InAg6Al (P4/mmm) by HSE -> calculated band gap 0.00 eV
C5FeO5 (C2/c) by PET-OMat-S+D3(BJ) (machine-learned potential) -> volume per atom 15.8 A^3/atom [measured: volume = 16.01 Å³/atom (diffraction)]
AlSbSe2Te (P3m1) by HSE06+D3(BJ) -> volume per atom 24.0 A^3/atom
Ta2In2O2BrCl7 (P1) by r²SCAN+rVV10 -> enthalpy of formation -1.76 eV per atom
Bi8Te3 (R-3m), at 2 GPa by HSE -> calculated band gap 0.00 eV
TaMnNiRh (I-4m2), +0.75% uniaxial strain along [001] by r²SCAN -> magnetic moment per atom 0.00 μB per atom
stannite copper cadmium germanium selenide, -1% biaxial strain in the (001) plane by PET-OMat-S (machine-learned potential) -> E_strain 0.980 meV atom⁻¹, average in-plane stress (tensile positive) -0.659 GPa
Fe-Co-Pd-Ni compound Fe3CoPd2Ni6 (No. 99), +0.5% biaxial strain in the (110) plane by r²SCAN -> magnetic moment per atom 1.35 μB per atom
Rb2PdBrCl2I (No. 38) by GGA-PBEsol -> volume per atom 34.7 A^3/atom
NbSi2 (Cmcm) by HSE -> volume per atom 14.8 A^3/atom [measured: NbSi2 (P6222): volume = 14.60 Å³/atom (diffraction)]
potassium metatantalate (KTaO3) (No. 221), +0.5% biaxial strain in the (110) plane by r²SCAN-L -> volume per atom 12.9 A^3/atom [measured: unstrained KTaO3 (Pm-3m): volume = 12.69 Å³/atom (298 K, diffraction)]
Ti-Rh-Al compound TiRh2Al5 (No. 8) by r²SCAN -> ρ 5.442 g cm⁻³, mean nearest-neighbour distance 2.551 Å, cell length a 18.35 Å, b-axis length 2.949 Å, lattice constant c 4.388 Å, β angle of the conventional unit cell 92.67 °
Fe-Co-Ni-Au compound Fe2Co2Ni5Au3 (No. 8) by EAM (force field) -> volume per atom 12.6 A^3/atom
B3 beryllium telluride, -0.8% biaxial strain in the (111) plane by B3PW91 -> calculated band gap 3.04 eV [measured: unstrained BeTe (zinc blende, F-43m): band gap = 2.8 eV (300 K, indirect, optical reflection)]
gold copper chloride (AuCuCl6) (No. 148) by B3PW91 (remark: doubtful) -> calculated lowest direct band-gap energy E_dir 1.063 eV
scandium indium gallium nitride (Sc3InGaN5) (No. 44) by mBJ -> direction-averaged hole mass mh (harmonic mean) 0.531 m_e
Hf-Co-Cu-Au compound Hf6Co4Cu5Au (No. 38), at 12 GPa by HSE -> volume per atom 14.6 A^3/atom
Sn3HfS3Se5 (P3m1) by HSE06+BSE -> median of the optical transition energies 4.360 eV
C26H10N4Te4 (No. 2) by HISS+SOC -> calculated band gap 0.49 eV
cesium silver platinum fluoride (CsAgPtF6) (No. 149), on the lattice of RbAgPtF6 by GGA-PBEsol -> electron effective mass m* 2.90 m_e
barium copper manganese telluride (BaCuMnTe3) (No. 11) by SOGGA -> magnetic moment per atom 0.67 μB per atom
potassium silver manganese chloride (KAgMnCl6) (No. 149) by GGA-PBEsol -> volume per atom 27.2 A^3/atom
KGaGeO4 (No. 5) by CAM-B3LYP (remark: doubtful: it includes the strain energy of another functional's geometry) -> energy difference ΔE with respect to the I-4 arrangement having 100% dissimilar-atom pairs 26.36 meV atom⁻¹
cadmium mercury sulfide (Cd6HgS7) (No. 160) by PET-OMAD-S+D3(BJ) (machine-learned potential) -> volume per atom 24.1 A^3/atom